First-principles data

- UZrO₄ in #2: r²SCAN mean voltage with Li down to 0.05 V 0.40 V, capacity for Li down to 0.05 V 273 mAh/g, change of volume with Li down to 0.05 V 39 %
- HfSiO4 in I41/amd: PBE0 volume 10.8 Å³/atom; vs experiment: volume 10.73 Å³/atom (diffraction)
- Li₂CrO₄ in #227: r²SCAN energy of formation -2.12 eV/atom; vs experiment: Li2CrO4 (R-3): formation enthalpy -331.9 kcal/mol, or -2.056 eV/atom (298 K)
- Ag₂PdBr₆ in #12: r²SCAN+rVV10 net moment 0.00 μB/atom